Simulation summary

| Compound | Symmetry | Case | Theory | Remark | Result | experiment |
|---|---|---|---|---|---|---|
| Cs2Cd3N2Se | P6/mmm | on the lattice of Cs2Zn3N2Se | PBE | doubtful | theoretical band gap 1.2 eV | - |
| Ga5P2As2Sb | I-4m2 | - | PW91 | - | hole mass (harmonic mean over directions) 0.114 m_e | - |
| ordered SnS0.5Se0.5 | - | isolated sheet | PBE | - | lowest optical phonon at the zone centre (negative if imaginary) 52.28 cm⁻¹ | - |
| tantalum silicide TaSi2 | I4/mmm | - | optB88-vdW | - | lowest optical phonon at the zone centre (negative if imaginary) 252.5 cm⁻¹ | - |
| B2 ErZn | - | uniaxial strain ∥ [110]: +2%, transverse dimensions constant | PBEsol | - | density of states within about 0.2 eV of the Fermi level 2.410 states/eV per atom; mean Fermi velocity 1.230 10⁵ m/s; spin polarisation near the Fermi level -75.00 %; largest spin moment on one atom 2.433 μB; energy relative to the unstrained cell 2.755 meV/atom; uniaxial stress, positive in tension 2.074 GPa | - |
| ε-InSe | P-6m2 | under biaxial strain of -2% in the (0001) plane | B3PW91 | - | theoretical smallest direct gap 1.757 eV | unstrained InSe (P-6m2): band gap 1.31 eV (4 K, near-band-edge photoluminescence peak) |
| ilmenite-type LiNbO3 | R-3 | -1.2% biaxial strain in the (10-10) plane | PET-OMAD-S (machine-learned potential) | - | volume 11 Å³/atom | unstrained LiNbO3 (R-3): volume 11.26 Å³/atom (diffraction) |
| In3GaPAs3 | R3m | +1.5% [11-20] uniaxial strain | PBEsol | - | energy relative to the unstrained cell 1.134 meV/atom; uniaxial stress, positive in tension 1.052 GPa | - |
| lanthanum bismuth scandium oxide LaBiSc2O6 | P3m1 | - | PBE | - | hole mass (harmonic mean over directions) 1.637 m_e | - |
| ordered Mg0.5Zn0.5Se | Cm | - | PBEsol | - | volume 24 Å³/atom | - |
| thallium indium gallium selenide Tl2InGaSe4 | I-42m | +1.5% [001] uniaxial strain | PBE | - | volume 29 Å³/atom | - |
| hafnium tungsten nitride HfWN2 | Ama2 | - | PET-MAD-S 1.6 (machine-learned potential) | - | transverse speed of sound in a polycrystal 3.846 km/s; elastic Debye temperature 570.6 K | - |